Simulation summary

A15-type V₃Ge, -1.5% uniaxial strain along [001], other dimensions held; HSE06; lowest Γ-point phonon frequency excluding acoustic modes (imaginary reported as negative) 110.8 1/cm
tetragonal C1 Ge4 Si5 in I4̄m2, #119; LDA; atomic volume 18.1 Å³ per atom
cubic Ca4 Pt1 in Pm3̄m, #221, on the lattice of Ca4Ni; HISS (remark: without LO-TO splitting); highest-frequency Γ mode without LO–TO splitting 224 1/cm
Ga3AlN4 in P3m1, +2.4% biaxial strain in the (0001) plane; PBEsol; computed smallest valence-to-conduction band gap at the same k-point 2.054 eV [experiment: Ga3AlN4 (alloy, P63mc): band gap = 3.95 eV (film, 106 nm, 300 K, spectroscopic ellipsometry)]
monoclinic Cd3 S1 Te2 in Cm, #8; HSE06; computed band gap Eg 1.02 eV
cubic Ba1 Ge1 Sr1 in F4̄3m, #216, on the lattice of BaSrSi; vdW-DF2 (remark: doubtful: the gap is so narrow that the bands may be crossed or inverted); computed smallest valence-to-conduction band gap at the same k-point 0.235 eV
tetragonal Ni1 Pd2 Ta1 in P4/mmm, #123, -2.4% biaxial strain in the (001) plane; PBEsol; density of states N(E) averaged over approximately EF ± 0.2 eV 1.689 states/eV per atom; mean Fermi velocity ⟨vF⟩ 1.786 10⁵ m/s; spin polarization near the Fermi level 3.85 %; largest local magnetic moment (spin contribution) 0.048 μ_B; E(ε) − E(0) 18.48 meV per atom; average in-plane stress (σxx + σyy)/2 (tensile > 0) -9.087 GPa
monoclinic Cs2 F4 O2 Os1 in C2/m, #12, -1.2% uniaxial strain along [001]; HSE06; computed band gap Eg 3.17 eV
Bi2OTe2 in C2/m; HSE06+D3(BJ); computed smallest valence-to-conduction band gap at the same k-point 0.583 eV; Voigt–Reuss–Hill shear modulus 20.02 GPa; VRH Young's modulus 50.36 GPa; Voigt-Reuss-Hill Poisson ratio ν_VRH 0.258
rhombohedral Sr₃V₂O₈ (strontium orthovanadate) in R3̄m, #166, +3% biaxial strain in the (10-10) plane, other dimensions held; PBEsol (remark: without LO-TO splitting); highest-frequency Γ mode without LO–TO splitting 856 1/cm
orthorhombic Ga1 Nb1 in Cmcm, #63, -1.5% biaxial strain in the (010) plane; PBEsol (remark: doubtful: the average over energy may be far from the value at the Fermi level itself, and can even change the other way); density of states N(E) averaged over approximately EF ± 0.2 eV 0.261 states/eV per atom
tetragonal B2 C1 S1 in I4̄2d, #122; LDA; directionally averaged hole effective mass (harmonic mean) 0.326 m_0; Voigt–Reuss–Hill shear modulus 227.3 GPa; VRH Young's modulus 514.5 GPa; elastic stiffness c11 481.3 GPa; elastic stiffness c12 89.28 GPa
cubic Al1 Au1 Ti1 in F4̄3m, #216; LDA; computed band gap Eg 0.77 eV
NaTl2GaF6 in P-3m1; PET-MAD-S 1.6 (machine-learned potential); incompressibility 14 GPa
tetragonal Au1 Cu2 Zn1 in I4̄m2, #119; PBEsol; elastic stiffness c13 141.4 GPa; elastic stiffness c33 187.5 GPa; elastic stiffness c44 59.43 GPa; orientationally averaged unscreened plasma frequency 8.526 eV; in-plane Drude plasma frequency 8.221 eV; intraband plasma energy for polarisation parallel to the c axis 9.106 eV
triclinic C1 Nb1 Ta1 in P1̄, #2; HSE06; atomic volume 13.8 Å³ per atom
monoclinic CuAlTe₂ (copper aluminum ditelluride) in Pm, #6, at 1 GPa; r2SCAN+D3(BJ) (remark: without LO-TO splitting); highest-frequency Γ mode without LO–TO splitting 357 1/cm
beta-TiCu₃; r²SCAN; computed band gap Eg 0.00 eV
orthorhombic Ag1 K2 Sb1 in Cmcm, #63, -2.25% uniaxial strain along [100]; HSE06; computed band gap Eg 1.66 eV
tetragonal O2 Pt1 Sc2 in I4/mmm, #139; SevenNet-l3i5 (machine-learned potential); Voigt–Reuss–Hill shear modulus 32.13 GPa; VRH Young's modulus 87.80 GPa; elastic stiffness c11 154.1 GPa; elastic stiffness c12 105.9 GPa; elastic stiffness c13 75.17 GPa; elastic stiffness c33 163.9 GPa
orthorhombic ordered AlP₀.₇₅As₀.₂₅ in Amm2, #38; PET-OMat-S (machine-learned potential); ΔHf -0.59 eV per atom
Cd5SeTe4 in I-4m2; PET-OMat-S (machine-learned potential); elastic stiffness c44 19.41 GPa; Voigt-Reuss-Hill Poisson ratio ν_VRH 0.329; polycrystalline P-wave velocity 3.156 km s⁻¹; shear sound speed (polycrystalline) 1.595 km s⁻¹; ΘD (elastic) 162.7 K
rhombohedral ordered Cd₀.₇₅Zn₀.₂₅Se in R3m, #160; PET-OMat-S (machine-learned potential); lowest Γ-point phonon frequency excluding acoustic modes (imaginary reported as negative) 30.06 1/cm
orthorhombic Be4 Cd1 S2 Se3 in Imm2, #44; r²SCAN; unit cell dimension a 3.657 angstrom; length of lattice vector b 3.657 angstrom; c-axis lattice parameter 26.87 angstrom; ρ_calc 4.155 g/cm^3; mean distance to the closest neighbouring atom 2.232 angstrom